First-principles data

GGA-PBEsol predicts that strontium metasilicate (SrSiO₃) [P2₁2₁2₁] has a volume per atom of 14.0 Å³/atom. When SrSiO3 (C2/c) is measured, the volume is 14.87 Å³/atom (293 K, diffraction).